Calculated properties

Calculations on KMnAs (space group P4/nmm) with r2SCAN meta-GGA yield a largest local moment of 4.09 μ_B, a magnetization of 0.00 T and an energy change from FM to the most stable non-FM ordering of -369 meV per magnetic atom. In the lab, it shows an ordered moment of 4.03 μB (powder, for Mn, 14 K, neutron diffraction).
With r2SCAN meta-GGA, we obtain for MnNiBe2 (space group Fm-3m) a largest local moment of 3.15 μ_B, a magnetization of 1.01 T, a Fermi-level spin polarization magnitude of 50 % and an energy change from FM to the most stable non-FM ordering of 99 meV per magnetic atom.
Calculations on Ca2EuN2 (space group P-3m1) with r2SCAN meta-GGA (remark: the magnetic order is undecided) yield a largest local moment of 6.75 μ_B, a magnetization of 0.91 T, a Fermi-level spin polarization magnitude of 100 % and an energy change from FM to the most stable non-FM ordering of 3 meV per magnetic atom.
With r2SCAN meta-GGA, we obtain for Tm5CuTl2 (space group I4/mcm) (remark: 4f moments left out; the magnetic order is undecided) a largest local moment of 0.07 μ_B, a magnetization of 0.06 T, a Fermi-level spin polarization magnitude of 37 % and an energy change from FM to the most stable non-FM ordering of 3 meV per magnetic atom.